| Crystal | Space group | Case | Method | Remark | Result | expt. |
|---|---|---|---|---|---|---|
| rhombohedral PbSnNCl | R3m, no. 160 | - | PET-MAD-S 1.6 (machine-learned potential) | without LO-TO splitting | highest phonon wavenumber at q = 0 (without LO–TO splitting) 401 1/cm | - |
| monoclinic OsSbS | P21/c, no. 14 | - | DFT (PBEsol) | - | volume 18.4 Å³/atom | - |
| InScAsCl | R3m | at 8 GPa | rev-vdW-DF2 | - | length of lattice vector a 3.682 Å; lattice constant c 23.92 Å; crystal density 4.792 g/cc; mean nearest-neighbour distance 2.528 Å; shortest center-to-vertex distance in the As coordination polyhedron 2.547 Å; distance from arsenic to the furthest atom in its first coordination sphere 2.547 Å | - |
| rhombohedral LaAlO3 | R-3c | - | HSE06@PBE | - | computed E_gap 5.86 eV | band gap = 5.6 eV (single crystal, optical measurement) |